DFT results

| compound | symmetry | system | theory | remark | result | lab value |
|---|---|---|---|---|---|---|
| Ge$_3$Bi$_2$Se$_2$Te$_4$ | R3m | - | MACE-MPA-0 (machine-learned potential) | doubtful: it includes the strain energy of another functional's geometry | energy of formation -0.17 eV/atom | - |
| SrLaCuS$_3$ | Cmcm | - | PBEsol | - | calculated band gap 1.34 eV | SrLaCuS3 (alloy, Pnma): band gap 1.86 eV (diffuse reflectance) |
| HfCrIr$_6$ | P4/mmm | - | SevenNet-l3i5 (machine-learned potential) | - | shear modulus (Hill average) 133.8 GPa; Young's modulus (Hill average) 348.9 GPa; elastic constant C11 485.7 GPa; elastic constant C12 151.8 GPa; elastic constant C13 236.9 GPa; elastic constant C33 440.7 GPa | - |
| YTlSeTe | P-6m2 | - | LDA | - | calculated smallest direct gap 1.452 eV | - |
| copper germanium telluride | Imm2 | - | HSE06 | - | density of states within about 0.2 eV of the Fermi level 0.071 states/eV per atom | - |
| Bi$_2$Si$_2$O$_7$ | C2/m | -0.5% (001) biaxial strain | PBEsol | - | hole mass (harmonic mean over directions) 0.894 m_e; energy relative to the unstrained cell 0.359 meV/atom; mean in-plane stress, positive in tension -0.761 GPa | - |
| MnFe8Ni3 | Pmmm | at 10 GPa | PBEsol+SOC | - | net moment 2.10 μB/atom | - |
| Ba$_3$Nb$_2$TiO$_9$ | P$\bar{3}$m1 | at 10 GPa | r2SCAN | - | density of states within about 0.4 eV of the Fermi level 0.223 states/eV per atom | - |
| CrMn$_2$Co | Fm$\bar{3}$m | - | PBEsol | doubtful | energy of formation -0.01 eV/atom | - |
| LaHfP$_2$ | R$\bar{3}$m | - | r2SCAN-L | - | density of states within about 0.2 eV of the Fermi level 0.370 states/eV per atom; mean Fermi velocity 6.356 10⁵ m/s | - |
| C$_6$H$_4$Br$_2$O$_2$Se | Pc | - | r2SCAN+D3(BJ) | - | lattice constant a 4.004 Å; lattice constant b 11.19 Å; lattice constant c 9.747 Å; density 2.782 g/cm³; mean distance to the nearest neighbour 1.352 Å; β of the conventional cell 108.5 ° | a = 4.015, b = 11.236 Å (120 K, X-ray diffraction, on the paper's own axes) |
| MnN$_2$Se$_2$ | P$\bar{3}$m1 | +3% (0001) biaxial strain | LDA | - | net moment 0.58 μB/atom | - |
| VMoSi | Pnma | - | PET-OMat-S (machine-learned potential) | - | volume 14.4 Å³/atom | - |
| indium disilicate | C2/m | [001] axis strained uniaxially by +1% | PBEsol | - | energy relative to the unstrained cell 0.484 meV/atom; uniaxial stress, positive in tension 1.453 GPa | - |
| HfIrSb | P$\bar{4}$2m | - | optPBE-vdW | - | volume 22.0 Å³/atom | - |
| Co$_2$Cu$_5$Al | R$\bar{3}$m | [0001] axis strained uniaxially by -1.5% | EAM (force field) | - | energy relative to the unstrained cell 1.566 meV/atom; uniaxial stress, positive in tension -2.778 GPa | - |